First-principles data

| crystal | symmetry | system | method | remark | result | experiment |
|---|---|---|---|---|---|---|
| Cu5Zn8 | I-43m | - | PBEsol | doubtful: the average over energy may be far from the value at the Fermi level itself, and can even change the other way | density of states within about 0.4 eV of the Fermi energy 0.198 states/eV per atom | - |
| orthorhombic Ni5AgIn6 | Pmmm, #47 | Cd atom occupying an In lattice site (next to 2 Ag and 4 Ni), x_Cd = 8.33% | PBE | - | density of states within about 0.4 eV of the Fermi energy 0.546 states/eV per atom | - |
| tetragonal IrNiAs | P4/nmm, #129 | - | PBE | doubtful: the average over energy may be far from the value at the Fermi level itself, and can even change the other way | density of states within about 0.4 eV of the Fermi energy 0.257 states/eV per atom | - |
| monoclinic ordered Ta0.5Nb0.5P | Cm, #8 | W atom occupying a Nb lattice site (site 1 of 3), site fraction 1/9 | r2SCAN | - | density of states within about 0.4 eV of the Fermi energy 0.206 states/eV per atom | - |
| LiPt2Sn | P63/mmc | - | SCAN | - | density of states within about 0.4 eV of the Fermi energy 0.415 states/eV per atom | - |
| Nb2W3C2N3 | P-6m2 | B substituting for C, 1 in 8 | r2SCAN+rVV10 | - | density of states within about 0.4 eV of the Fermi energy 0.259 states/eV per atom | - |
| cubic tetrairon nitride | Pm-3m, #221 | - | PBE | - | density of states within about 0.4 eV of the Fermi energy 0.990 states/eV per atom; degree of spin polarisation around E_F -39.67 %; largest atomic spin magnetic moment 2.913 Bohr magnetons | ordered moment = 2.98 μB (γ' antiperovskite, for Fe, corner site Fe I) |
| tetragonal ordered Ta0.5Nb0.5SiC2 | P-42m, #111 | - | PBEsol | - | density of states within about 0.4 eV of the Fermi energy 0.538 states/eV per atom; excess enthalpy over a mechanical mixture of P-4m2 NbSiC2 and P-4m2 TaSiC2 -0.594 meV/atom | - |
| rhombohedral GeSiCSn | R3m, #160 | Sb atom occupying a Sn lattice site, site fraction 1/7 | PBE+D3(BJ) | - | density of states within about 0.4 eV of the Fermi energy 0.134 states/eV per atom | - |
| orthorhombic IrCuAl2 | Cmme, #67 | neutral vacant Al site (12-fold site), 32-atom simulation cell | PBE | - | density of states within about 0.4 eV of the Fermi energy 0.219 states/eV per atom | - |
| triclinic HfTi2NbN4 | P-1, #2 | neutral Hf antisite on the Ti site, 32-atom simulation cell | PBEsol | doubtful: the cells may differ in a second way, such as a distortion that only some of them made, so their differences needn't come from the stated change | density of states within about 0.4 eV of the Fermi energy 0.363 states/eV per atom | - |
| beta-tin Si | I41/amd | neutral Si vacancy, 32-atom cell | SCC-DFTB (tight binding) | - | density of states within about 0.4 eV of the Fermi energy 0.404 states/eV per atom | - |
| YTh3 | Pm-3m | neutral Th-on-Y antisite, 32-atom cell | r2SCAN | - | density of states within about 0.4 eV of the Fermi energy 1.499 states/eV per atom | - |
| Sn2Si4CGe5 | P1 | In substituting for Sn (site 1 of 2), 1 in 4 | PBEsol | - | density of states within about 0.4 eV of the Fermi energy 0.157 states/eV per atom | - |
| cubic Co3RuSi8 | Pm-3m, #221 | - | LDA | - | density of states within about 0.4 eV of the Fermi energy 0.411 states/eV per atom; maximum zone-centre vibrational frequency of the computational cell 454.5 cm^-1; excess enthalpy over a mechanical mixture of Fm-3m CoSi2 and Fm-3m RuSi2 8.474 meV/atom | - |
| HfSnSe4 | - | In atom occupying a Sn lattice site in a sheet, x_In = 16.7% | PBEsol | - | density of states within about 0.4 eV of the Fermi energy 0.294 states/eV per atom | - |
| Zr2TiN3 | P2/m | neutral C interstitial, 24-atom cell | PBEsol | - | density of states within about 0.4 eV of the Fermi energy 0.335 states/eV per atom | - |
| rhombohedral Hf5Zr2N7 | R-3m, #166 | C atom occupying a N lattice site (site 4 of 4), x_C = 4.76% | PBEsol | - | density of states within about 0.4 eV of the Fermi energy 0.297 states/eV per atom | - |
| ReWS4 | - | sheet | revPBE | - | density of states within about 0.4 eV of the Fermi energy 0.394 states/eV per atom | - |
| orthorhombic ordered PtGe0.5Si0.5 | Pmma, #51 | - | LDA | - | density of states within about 0.4 eV of the Fermi energy 0.188 states/eV per atom | - |
| trigonal Bi2Se | P-3m1, #164 | - | PBEsol | doubtful | density of states within about 0.4 eV of the Fermi energy 0.454 states/eV per atom | - |
| orthorhombic NbWMo2Se8 | Pmm2, #25 | As atom occupying a Se lattice site (site 1 of 4), site fraction 1/16 | LDA | - | density of states within about 0.4 eV of the Fermi energy 0.333 states/eV per atom | - |
| Co | Fd-3m | - | PBEsol | - | density of states within about 0.4 eV of the Fermi energy 1.231 states/eV per atom; degree of spin polarisation around E_F -65.74 %; largest atomic spin magnetic moment 1.774 Bohr magnetons | Co (P63/mmc): ordered moment = 1.71 μB (powder, for Co) |
| WMo2 | P-3m1 | Cr substituting for W, 11.1% Cr | LAK | - | density of states within about 0.4 eV of the Fermi energy 0.543 states/eV per atom | - |